1. PbSnCs2Cl6 (P4/mmm): PBEsol+D3(BJ) (remark: doubtful: it includes the strain energy of another functional's geometry) formation energy -1.61 eV/atom
2. thortveitite-type manganese pyrophosphate, -1% biaxial strain parallel to (100): PBE largest spin moment on one atom 4.505 μB
3. AsTaO4 (Cmmm): PBEsol density 7.376 g/cm³, mean distance to the nearest neighbour 2.001 Å, lattice constant a 6.727 Å, lattice constant b 6.898 Å, lattice constant c 3.104 Å, mean distance from the As site to its 6 nearest neighbours 2.115 Å
4. mackinawite (iron(II) sulfide): rVV10 formation energy -0.56 eV/atom; vs experiment: FeS (phase not stated): formation enthalpy = -95.06 kJ/mol (298 K)
5. diamond (carbon): revTPSS volume 5.6 Å³/atom; vs experiment: volume = 5.67 Å³/atom (283 K, diffraction)
6. ZrSSe (P3m1), lattice parameters set to SnSSe values: HSEsol calculated band gap 1.26 eV; vs experiment: unstrained ZrSSe (alloy, P-3m1): band gap = 1.32 eV (optical absorption)
7. Mg3CuO4 (Pm-3m): r2SCAN density of states within about 0.2 eV of the Fermi level 0.170 states/eV per atom
8. CuPt-ordered In0.5Ga0.5Sb: PET-OMAD-S+D3(BJ) (machine-learned potential) energy relative to the P-4m2 order 6.798 meV/atom